hybrid DFT (HSE06) gives ZrCoNiCu in Pmmm, no. 47 a V/N of 13 Å^3/atom. PET-OMat-S (machine-learned potential) predicts that Ti2Ag5 in R-3m, no. 166 (pressure: 12 GPa) has a V/N of 16 Å^3/atom. MACE-MPA-0 (machine-learned potential) predicts that HfTiVTa2C5 in Pm, no. 6 has a V/N of 11 Å^3/atom. r2SCAN+rVV10 gives Sr2NiAg in P6_3/mmc, no. 194 a V/N of 32 Å^3/atom. MS-PBEl predicts that Fe3N2 in R-3c, no. 167 has a V/N of 9 Å^3/atom. PET-OMat-S (machine-learned potential) gives CsPbCO3H in P-6m2, no. 187 a V/N of 19 Å^3/atom. DFT (LDA) predicts that SiHBr3 in P6_3, no. 173 has a V/N of 26 Å^3/atom. optB86b-vdW gives PtSe in R-3m, no. 166 a V/N of 20 Å^3/atom. MACE-MPA-0 (machine-learned potential) predicts that CdHfO3 in R-3, no. 148 has a V/N of 14 Å^3/atom. HSE06+D3 predicts that ordered In0.625Ga0.375Te0.5Se0.5 in P3m1, no. 156 (biaxial ε∥ = -1%, (0001) plane) has a V/N of 31 Å^3/atom. DFT (r2SCAN) predicts that AgZrPd2 in P6_3/mmc, no. 194 has a V/N of 18 Å^3/atom. HISS+SOC predicts that Sc2AuIn in P4/mmm, no. 123 has a V/N of 21 Å^3/atom. DFT (PBEsol) gives Ta7Pd6 in R-3m, no. 166 a V/N of 16 Å^3/atom. LAK gives body-centered cubic Zr a V/N of 25 Å^3/atom. In experiments on it, the volume is 23.72 Å³/atom (diffraction). PET-OMAD-S (machine-learned potential) gives Ti8FeCo3In4 in P1, no. 1 (pressure: 4 GPa) a V/N of 16 Å^3/atom. DFT (PBEsol) predicts that NbRu5Si4 in P4/mmm, no. 123 has a V/N of 13 Å^3/atom. HSE06+D3 predicts that C6H3F3 in C2/c, no. 15 has a V/N of 11 Å^3/atom. Experimentally, it has a volume of 11.65 Å³/atom (233 K, diffraction). PET-OMat-S (machine-learned potential) predicts that cubic perovskite KMnCl3 has a V/N of 26 Å^3/atom. DFT (PBEsol) gives TaW3Si8 in C2/m, no. 12 a V/N of 14 Å^3/atom. DFT (PBEsol) gives Si3GeSn2 in P3m1, no. 156 (biaxial ε∥ = -1%, (0001) plane) a V/N of 24 Å^3/atom. DFT (r2SCAN) gives Sr4GeSeCl2 in P2/m, no. 10 a V/N of 32 Å^3/atom. EAM (force field) gives Pt2Pd3Cu in P4/mmm, no. 123 a V/N of 14 Å^3/atom. SevenNet-l3i5 (machine-learned potential) predicts that V9O17 in P-1 has a V/N of 11 Å^3/atom. In experiments on it, the volume is 9.96 Å³/atom (diffraction). DFT (PBEsol) gives CoCuAuNi2 in P4mm (-1.6% biaxial strain in the (001) plane) a V/N of 12 Å^3/atom. rev-vdW-DF2 predicts that GaBr2 in P-3m1 has a V/N of 27 Å^3/atom. SCAN+rVV10 predicts that AgCu in R-3m, no. 166 (uniaxial [0001] strain of -1.5%) has a V/N of 14 Å^3/atom. DFT (r2SCAN) predicts that Mg2ScPd3 in P4/mmm, no. 123 has a V/N of 17 Å^3/atom. SevenNet-l3i5 (machine-learned potential) predicts that Ta2O5 in C2/m, no. 12 (biaxial ε∥ = -1.5%, (010) plane) has a V/N of 18 Å^3/atom. In experiments on unstrained Ta2O5 (Pmmm), the volume is 12.73 Å³/atom (diffraction). MACE-MPA-0 (machine-learned potential) gives ordered MgS0.2Se0.2Te0.6 in R3m, no. 160 a V/N of 31 Å^3/atom. DFT (PBEsol) predicts that ordered Mg0.2Cd0.4Hg0.4Te in C2/m, no. 12 has a V/N of 27 Å^3/atom. non-SCC DFTB (tight binding) predicts that orthorhombic tridymite (SiO2) in C2221 (-2% uniaxial strain along [100]) has a V/N of 14 Å^3/atom. When unstrained SiO2 (C2221) is measured, the volume is 15.08 Å³/atom (diffraction). DFT (r2SCAN) gives La4CuAg2Ga in R-3m, no. 166 a V/N of 27 Å^3/atom.